Calculated properties

compound; space group; system; method; calculated band gap [eV]; lab value
GeNa2S4Sr; #161; structure relaxed at the r²SCAN level; HISS; 4.37; band gap 3.8 eV (powder, optical absorption edge)
antifluorite Mg2Ge; Fm-3m; on the r2SCAN structure; G₀W₀@r2SCAN; 0.76; band gap 0.74 eV (extrapolated to 0 K)